Simulation summary

| compound | symmetry | theory | result | measured |
|---|---|---|---|---|
| tetragonal Rb2CrCl4 | I4/mmm | r2SCAN+U+rVV10 | volume 28 Å³ per atom | volume = 29.78 Å³/atom (diffraction) |
| tetragonal Pd5HgAs | P4/mmm | r2SCAN meta-GGA | field gradient Vzz (As) -0.30 ×10²¹ V/m²; field gradient's asymmetry (As) 0.00; quadrupole coupling size (As) 2.29 MHz; highest NQR line (As) 1.14 MHz | - |
| FePt2 | Immm | r2SCAN meta-GGA | elastic constant (C11) 372 GPa; elastic constant (C12) 189 GPa; elastic constant (C13) 146 GPa; elastic constant (C22) 292 GPa; elastic constant (C23) 231 GPa; elastic constant (C33) 287 GPa | - |
| Ba2Cu2Zn3 | C2/m | r2SCAN meta-GGA | nearest neighbours (Cu–Zn) 2.49 Å; nearest neighbours (Ba–Cu) 3.20 Å | - |
| trigonal CsKCeF6 | P-31c | r2SCAN meta-GGA | mean Bader charge (Cs) 0.95 e; mean Bader charge (K) 0.91 e; mean Bader charge (Ce) 2.61 e; mean Bader charge (F) -0.74 e | - |
| monoclinic KSb(CO3)2 | C2/c | r2SCAN meta-GGA | field gradient Vzz (K) -2.36 ×10²¹ V/m²; field gradient's asymmetry (K) 0.27; quadrupole coupling size (K) 3.45 MHz; highest NQR line (K) 1.74 MHz; field gradient Vzz (Sb) -29.5 ×10²¹ V/m²; field gradient's asymmetry (Sb) 0.48 | - |
| rhombohedral Ba2Pt6ZnP | R-3m | r2SCAN meta-GGA | states at Fermi level with spin-orbit coupling 0.48 per eV per atom | - |
| Ca3Ni2As3 | Cmcm | r2SCAN meta-GGA | wavelength (dip in reflectance) 480 nm; reflectance (dip in reflectance) 26 % | - |
| K2LaPaSe4 | P2/m | r2SCAN+rVV10 | site moments (La) 0.07 μB; site moments (Pa) 1.40 μB | - |
| monoclinic CaBiF5 | P2_1/c | HSE06 hybrid DFT | calculated least direct gap 6.17 eV; calculated band gap with spin-orbit coupling 5.45 eV; calculated least direct gap with spin-orbit coupling 5.59 eV | - |
| cubic MgRuRhGe | F-43m | r2SCAN meta-GGA | electrons per atom (filled shells, Ru 4d) 7.8; band centre from the Fermi level (filled shells, Ru 4d) -1.98 eV; electrons per atom (filled shells, Rh 4d) 8.6; band centre from the Fermi level (filled shells, Rh 4d) -2.59 eV; electrons per atom (filled shells, Ge 4s) 1.4; band centre from the Fermi level (filled shells, Ge 4s) -9.66 eV | - |
| Y4AlGe4 | C2/m | r2SCAN meta-GGA | resistivity times mean free path along worst axis 34.1 ×10⁻¹⁶ Ω m² | - |